We ran r²SCAN on PbSTeZn (R3m, #160) and found that its mean atomic volume is 31 Å^3/atom.

When CuScO2 (P63mc) (at 2.5 GPa) is calculated with revTPSS, the mean atomic volume is 12 Å^3/atom. Experimentally, CuScO2 (P63/mmc) at ambient pressure has a volume of 12.79 Å³/atom (300 K, diffraction).

We ran EAM (force field) on AlMo (Cmme, #67) (remark: doubtful: it relaxed to a cell whose proportions differ from the given one's by over 8%) and found that its mean atomic volume is 17 Å^3/atom.

When BiNaO3 (C2/m, #12) is calculated with SevenNet-0 (machine-learned potential), the mean atomic volume is 16 Å^3/atom. In experiments on BiNaO3 (R-3), the volume is 14.31 Å³/atom (diffraction).

When AgBi2 (P6/mmm) is calculated with PBE, the mean atomic volume is 29 Å^3/atom.

When LuO4Ta (P2/c, #13) (-0.75% uniaxial strain along [100]) is calculated with MACE-MPA-0 (machine-learned potential) (remark: doubtful: this method may have relaxed the cell to another structure than the given one), the mean atomic volume is 13 Å^3/atom. Experimentally, unstrained LuO4Ta (P2/c) has a volume of 11.92 Å³/atom (diffraction).

We ran r²SCAN on GeO8Si3 (P4/mmm, #123) and found that its mean atomic volume is 8 Å^3/atom.

We ran LDA on Ge2NbSi2Ti3 (Pmmm, #47) (+1% uniaxial strain along [001]) and found that its mean atomic volume is 15 Å^3/atom.

When Hf2MgO6Zn (R3, #146) (-0.5% biaxial strain in the (11-20) plane) is calculated with PBEsol, the mean atomic volume is 11 Å^3/atom.

When B2InN7Sc4 (Cm, #8) (+0.5% biaxial strain in the (001) plane) is calculated with PBE, the mean atomic volume is 12 Å^3/atom.

When hexagonal-diamond Ge (P63/mmc, #194) (+1.5% biaxial strain in the (0001) plane) is calculated with GFN1-xTB (tight binding), the mean atomic volume is 25 Å^3/atom. Experimentally, unstrained Ge (Fd-3m) has a volume of 22.64 Å³/atom (298 K, diffraction).

When FePt (Pm-3m) is calculated with SevenNet-l3i5 (machine-learned potential) (remark: not the ground state), the mean atomic volume is 14 Å^3/atom. In the lab, FePt (P4/mmm) shows a volume of 13.70 Å³/atom (diffraction).

When As5Ga3In2 (I-4m2, #119) (+1.5% uniaxial strain along [110]) is calculated with PBEsol, the mean atomic volume is 25 Å^3/atom.

When wurtz-stannite CdLi2S4Sn is calculated with PET-MAD-S 1.6 (machine-learned potential), the mean atomic volume is 23 Å^3/atom. As measured, it has a volume of 22.48 Å³/atom (296 K, diffraction).

We ran PBE on MnNiPdPt (Pmmm, #47) (at 4 GPa) and found that its mean atomic volume is 14 Å^3/atom.

We ran PBE+D3(BJ) on SeTe3W2 (P-3m1, #164) (P-3m1 order with 5% unlike pairs) and found that its mean atomic volume is 23 Å^3/atom.

When Mg5Se6Zn (R3, #146) is calculated with PBE, the mean atomic volume is 26 Å^3/atom.

When Cu3In2O6Y (C2/m, #12) (-1.2% uniaxial strain along [001]) is calculated with PBEsol, the mean atomic volume is 14 Å^3/atom.

We ran LDA on wurtzite CdS (P63mc) and found that its mean atomic volume is 24 Å^3/atom. As measured, CdS (P63mc) has a volume of 25.12 Å³/atom (diffraction).

We ran PBEsol on O6PbTa2 (Pnma, #62) (+1.6% uniaxial strain along [001]) and found that its mean atomic volume is 13 Å^3/atom.

When Cr3Ga2Mo3 (R32, #155) is calculated with r²SCAN, the mean atomic volume is 14 Å^3/atom.

When MgNaO4V (Cmcm, #63) is calculated with PET-OMat-S (machine-learned potential), the mean atomic volume is 12 Å^3/atom.

We ran optB88-vdW on GeTe (P63mc, #186) and found that its mean atomic volume is 36 Å^3/atom. In experiments on GeTe (Fm-3m), the volume is 27.16 Å³/atom (diffraction).

When Ge3NaP3 (Pmc21, #26) is calculated with SevenNet-l3i5 (machine-learned potential), the mean atomic volume is 23 Å^3/atom. Experimentally, Ge3NaP3 (Pmc21) has a volume of 22.51 Å³/atom (93 K, diffraction).